Computed values

With PET-OMat-S (machine-learned potential), we obtain for Ba3NAs (space group Pm-3m) (-0.5% uniaxial strain along [111]) a softest optical mode frequency at q = 0 (negative if unstable) of -134.2 cm^-1.

Calculations on a sheet of ZnCaCl4 with PBE+D4 yield a theoretical energy gap of 4.2 eV.

With DFT (LDA), we obtain for Sn2GeSiTe8 (space group P-42m) a density of 6.126 g cm⁻³, a mean nearest-neighbour distance of 2.672 Å, an a-axis length of 6.694 Å, a lattice constant c of 8.221 Å and a mean first-shell distance ⟨R⟩ for the Te site of 2.944 Å.

Calculations on Hf2BiKO6 (space group Amm2) with DFT-PBEsol yield a theoretical energy gap of 3.4 eV.

Calculations on Ta2LuYO8 (space group P2) with DFT-PBE yield an a-axis length of 5.100 Å, a b lattice parameter of 5.581 Å, a lattice constant c of 5.283 Å, a density of 8.365 g cm⁻³, a mean nearest-neighbour distance of 1.986 Å and a conventional-cell β of 95.65 °.

Calculations on Re2K3OBr10 (space group I4/mmm) with DFT-PBE yield an average DOS within approximately ±0.4 eV of the Fermi level of 0.279 states/eV per atom, a degree of spin polarisation around EF of -52.66 % and a largest single-site spin moment (m_max) of 1.206 Bohr magnetons.

With DFT-PBEsol, we obtain for Cr (space group Im-3m) (at 9 GPa) an average DOS within approximately ±0.2 eV of the Fermi level of 0.671 states/eV per atom, a Fermi-surface average of vF of 5.558 10⁵ m/s, a Drude plasma energy ħω_p averaged over directions of 7.537 eV and a ⟨ρλ⟩ (orientational average) of 5.566 10⁻¹⁶ Ω m².

With DFT-PBE, we obtain for V2NbTaN4 (space group Pm) (under uniaxial strain of +1.5% in the [100] direction) a distance from vanadium to the furthest atom in its first coordination sphere of 2.268 Å and a mean ε_trans of -0.328 %.

Calculations on NbTaLi2S6 (space group R3) with DFT-PBE yield a theoretical energy gap of 1.0 eV.

Calculations on tetragonal LaOBiS2 with PBE+rVV10L (remark: doubtful) yield an orientationally averaged effective hole mass (harmonic average) of 1.572 m₀.

Calculations on naquite (FeSi) (uniaxial strain ∥ [001]: +2.4%, transverse dimensions constant) with GW (G0W0 from PBEsol) (remark: doubtful: the step to a band edge, which was taken from another method's bands, may not hold here) yield a theoretical energy gap of 0.2 eV. When unstrained FeSi (B20 cubic chiral, P213) is measured, the band gap is 0.06 eV (single crystal, electrical resistivity).

With DFT-PBEsol, we obtain for Mo2HfN3 (space group P-6m2) (biaxially strained by +1.2% in the (0001) plane) an average DOS within approximately ±0.4 eV of the Fermi level of 0.412 states/eV per atom, a strain energy per atom of 5.156 meV/atom and a mean in-plane stress σ∥ (positive = tensile) of 6.753 GPa.